Compound  Space group  Case  Functional  Remark  Result  experiment
ytterbium(II) hydride (YbH2)  Pnma, No. 62  -1% uniaxial strain parallel to [100]  PBEsol  4f levels left out  calculated smallest direct gap 3.705 eV  -
F6Hg2Mg2O  Pmmn, No. 59  -  PBEsol  -  density 6.832 g/cm³; mean distance to the nearest neighbour 2.041 Å; lattice constant a 6.657 Å; lattice constant b 7.609 Å; lattice constant c 5.564 Å; mean distance from the Hg site to its 7 nearest neighbours 2.425 Å  -
As2Ga5P3  R3m, No. 160  -  PBE  -  transverse speed of sound in a polycrystal 3.227 km/s; elastic Debye temperature 380.0 K  -
carbon (C)  Fd-3m, No. 227  P = 2 GPa  SCC-DFTB (tight binding)  -  volume 5.6 Å³ per atom  C (Fd-3m) at ambient pressure: volume 5.67 Å³/atom (293 K, diffraction)
half-Heusler TiPtSn  F-43m  -  PBE  -  volume 20.1 Å³ per atom  volume 19.48 Å³/atom (diffraction)
Cd2Hg3Te6Zn  P3m1, No. 156  30% unlike-species pairs, P3m1 ordering  Stillinger-Weber (force field)  -  energy relative to the P3m1 order with 20% unlike pairs 0.016 meV/atom  -
O10Ta3V  P-4, No. 81  -  PET-MAD-S 1.6 (machine-learned potential)  -  lowest optical phonon at the zone centre (negative if imaginary) 56.47 cm⁻¹  -
WMoSe4  P-6m2  -  rev-vdW-DF2  -  volume 20.6 Å³ per atom  -
tetragonal barium metatitanate  P4mm, No. 99  (001) biaxial strain, ε = -0.75%  PBEsol  without LO-TO splitting  top optical phonon 528 cm⁻¹  unstrained BaTiO3 (P4mm): highest zone-centre phonon 519 cm⁻¹ (polycrystal, Raman)
I2Ni2OS  Pmm2, No. 25  sheared by +3.6% between the [010] and [001] axes  LDA (VWN)  -  density of states within about 0.2 eV of the Fermi level 0.546 states/eV per atom  -
AgLaOSe  P3m1, No. 156  -  r²SCAN+D3(BJ)-ATM  -  mean electron mass 0.18 electron masses  -
ZnSe  P63mc  on the lattice of ZnS  HSE06@PBE  -  calculated band gap 3.20 eV  unstrained ZnSe (wurtzite, P63mc): band gap 2.83 eV (300 K)
HfO6Pb2Zr  P4/mmm, No. 123  -  r2SCAN  -  calculated smallest direct gap 2.890 eV  -
C3HfTaV  P-3m1, No. 164  0% unlike-species pairs, P-3m1 ordering  PBE  -  volume 11.0 Å³ per atom  -
TiNbN2  P-6m2  at 4 GPa  LDA  -  density of states within about 0.2 eV of the Fermi level 0.437 states/eV per atom; mean Fermi velocity 3.872 10⁵ m/s  -
MoPZr  P-62m, No. 189  (0001) biaxial strain, ε = -1.6%  PBE  -  calculated band gap 0.00 eV  -
LiSrGaP2  I-4m2  -1% uniaxial strain along [110]  PBEsol  -  lattice constant a 3.879 Å; lattice constant c 12.72 Å; density 3.924 g/cm³; mean distance to the nearest neighbour 2.595 Å; shortest distance from Sr to its first shell of neighbours 3.210 Å; longest distance from Sr to its first shell of neighbours 3.243 Å  -
titanium(IV) carbide (TiC)  P63mc, No. 186  lattice fixed to that of SnC  MACE-MPA-0 (machine-learned potential)  without LO-TO splitting  top optical phonon 373 cm⁻¹  -
Al2CuSe4  Fd-3m, No. 227  lattice fixed to that of CuCr2Se4  PBEsol  -  mean distance to the nearest neighbour 2.365 Å; mean distance from the Al site to its 6 nearest neighbours 2.501 Å  -
CoAg  R-3m  spins ferromagnetic  PBEsol  -  density of states within about 0.4 eV of the Fermi level 1.124 states/eV per atom; spin polarisation near the Fermi level -73.72 %; largest spin moment on one atom 1.747 μB  -
Al2Pt  Fm-3m  on the lattice of Al2Cu  r2SCAN  -  bulk modulus 205 GPa  -
Ge5Si  Imm2  -0.75% biaxial strain in the (001) plane  LDA  -  lowest optical phonon at the zone centre (negative if imaginary) 81.53 cm⁻¹  -
C2TaTi  P4/mmm, No. 123  +2.4% uniaxial strain parallel to [100]  PBEsol  -  density of states within about 0.2 eV of the Fermi level 0.299 states/eV per atom; mean Fermi velocity 6.914 10⁵ m/s; energy relative to the unstrained cell 8.867 meV/atom; uniaxial stress, positive in tension 11.53 GPa  -
hafnium(IV) silicate (HfSiO4)  Cmmm, No. 65  sheared by +1.5% between the [010] and [100] axes  PBEsol  -  mean electron mass 0.52 electron masses  -
alpha-lanthanum carbide  -  -  PBEsol  -  lattice constant a 3.889 Å; lattice constant c 6.530 Å; density 5.480 g/cm³; mean distance to the nearest neighbour 1.736 Å  a = 3.934, c = 6.572 Å (diffraction), density 5290 kg/m³ (CaC2 type)
Co3Mn2Ni3  Pmm2, No. 25  -  PET-OMat-S (machine-learned potential)  -  lowest optical phonon at the zone centre (negative if imaginary) 136.7 cm⁻¹  -
delafossite copper aluminum dioxide  R-3m, No. 166  (0001) biaxial strain, ε = +1.6%  PBEsol  -  volume 10.2 Å³ per atom  unstrained CuAlO2 (R-3m): volume 10.04 Å³/atom (diffraction)
Ge4Si3Sn  Pmm2, No. 25  -  PBE  -  longest distance from Sn to its first shell of neighbours 2.643 Å  -
Ge3In2O6  I4/mmm  -  AM05  -  mean electron mass 0.50 electron masses  -
hafnium zirconate (HfZrO4)  P-4m2, No. 115  (001) biaxial strain, ε = -1.2%  MACE-MPA-0 (machine-learned potential)  -  volume 11.3 Å³ per atom  -
Cd2HgMgS4  Cm, No. 8  -  PBEsol  -  volume 24.3 Å³ per atom  -
ZrSn4S10  P-3m1  -  LDA (VWN)  -  calculated band gap 0.77 eV  -